Simulation summary

Crystal & Symmetry & Case & Method & Remark & Result & observed \\
\hline
As1 B1 In1 Sb1 & Pmm2, No. 25 & - & revPBE & - & computed VBM–CBM gap 0.0 eV & - \\
Co1 Pd1 & P$\bar{6}$m2, No. 187 & +0.75% uniaxial strain parallel to [0001] & EAM (force field) & - & cell volume per atom 13 Å³/atom & - \\
Mg4 O8 Si1 Ti1 & P3m1, No. 156 & - & TPSS & doubtful & average electron effective mass 9.33 mₑ & - \\
rutile SnO$_{2}$ & - & -3% uniaxial strain parallel to [001] & DFT-PBE & without LO-TO splitting & highest optical phonon frequency at Γ 717 1/cm & unstrained SnO2 (rutile, P42/mnm): highest zone-centre phonon 779.5 cm⁻¹ (powder, 80 K, Raman spectroscopy) \\
Al1 In2 O6 Sc1 & P4/mmm, No. 123 & with the lattice vectors of La$_{2}$ScAlO$_{6}$ & DFT-PBEsol & - & DOS near E$_{F}$ (about ±0.2 eV) 0.397 states/eV per atom & - \\
Cd2Hg3Se2Te3 & Imm2 & -3% biaxial strain in the (001) plane & PET-OMat-S (machine-learned potential) & - & cell volume per atom 33 Å³/atom & - \\
Hf1 Ni1 Si4 Ti2 & P4/mmm, No. 123 & - & SevenNet-0 (machine-learned potential) & doubtful: it relaxed to a cell whose proportions differ from the given one's by over 8% & heat of formation -0.5 eV per atom & - \\
Hf1 Ir1 Si1 & P$\bar{6}$2m, No. 189 & - & PET-OMat-S (machine-learned potential) & - & K$_{0}$ 209 GPa & - \\
wurtzite CdS & P6$_{3}$mc, No. 186 & +1% uniaxial strain parallel to [11$\bar{2}$0] & DFT-PBEsol & without LO-TO splitting & highest optical phonon frequency at Γ 295 1/cm & CdS (F-43m): highest zone-centre phonon 246 cm⁻¹ (film, 4.1 nm, 100 K, in situ resonant Raman) \\
Hf1 Si4 V3 & Pmm2, No. 25 & - & PET-OMAD-S (machine-learned potential) & - & softest optical mode frequency at q = 0 (negative if unstable) 98.19 1/cm & - \\
YNbO4 & P21 & -2.4% biaxial strain in the (100) plane, other dimensions held & GW (G₀W₀@PBE) & - & computed direct band gap 3.853 eV & unstrained YNbO4 (monoclinic fergusonite, C2/c): band gap 4.56 eV (powder, 300 K, diffuse reflectance) \\
Al1 B5 N6 & P$\bar{6}$2m, No. 189 & under 0.5 GPa & PBE+D3(BJ) & - & cell volume per atom 9 Å³/atom & - \\
BaSrSnTiO6 & F-43m & at 5 GPa & DFT-HSE06 & - & computed VBM–CBM gap 4.9 eV & - \\
Mo1 Ta1 & Cmmm, No. 65 & - & MACE-MPA-0 (machine-learned potential) & - & cell volume per atom 17 Å³/atom & - \\
spinel HgCr$_{2}$S$_{4}$ & - & -3% uniaxial strain parallel to [110] & WC & doubtful: the k-mesh, or the interpolation on it, may be too coarse & net spin moment 0.9 μB/atom & unstrained HgCr2S4 (spinel, Fd-3m): saturation moment per atom 0.757 μB (4 K) \\
Br1 Ta2 & C2/m, No. 12 & - & SevenNet-l3i5 (machine-learned potential) & - & heat of formation 0.1 eV per atom & - \\
Ga1 Lu1 O3 & P3m1, No. 156 & biaxially strained by -3.6% in the (0001) plane, cell otherwise fixed & TASK & - & computed direct band gap 2.689 eV & - \\
As1 Cu1 Pb1 & P4$_{2}$/mmc, No. 131 & - & SevenNet-0 (machine-learned potential) & without LO-TO splitting & highest optical phonon frequency at Γ 279 1/cm & - \\
Cd1 Pb6 Se7 & R$\bar{3}$m, No. 166 & with the lattice vectors of Pb$_{6}$ZnSe$_{7}$ & DFT-PBEsol & - & average distance from each atom to its closest neighbor 2.978 Å; average of the 6 shortest interatomic distances from the Cd site 2.842 Å & - \\
orthorhombic LaTaO$_{4}$ & - & - & DFT-PBEsol & - & largest Ta–ligand distance in the first coordination shell 2.081 Å & - \\
Na4MgTe2Cl2 & I4/mmm & - & DFT-HSE06 & doubtful: the step to a band edge, which was taken from another method's bands, may not hold here & computed VBM–CBM gap 1.4 eV & - \\
ordered Zr$_{0.25}$Ti$_{0.75}$Si & Pm, No. 6 & (001) plane strained biaxially by +3.6% & DFT-PBEsol & - & DOS near E$_{F}$ (about ±0.2 eV) 0.329 states/eV per atom; energy difference ΔE with respect to the unstrained lattice 32.65 meV atom⁻¹; average in-plane stress (σ$_{xx}$ + σ$_{yy}$)/2 (tensile > 0) 9.222 GPa & - \\
hexagonal TiB$_{2}$ & - & - & optB88-vdW & - & softest optical mode frequency at q = 0 (negative if unstable) 497.7 1/cm & - \\
LiBiPb2O6 & R3 & - & HSE06@PBE & - & computed direct band gap 2.143 eV & - \\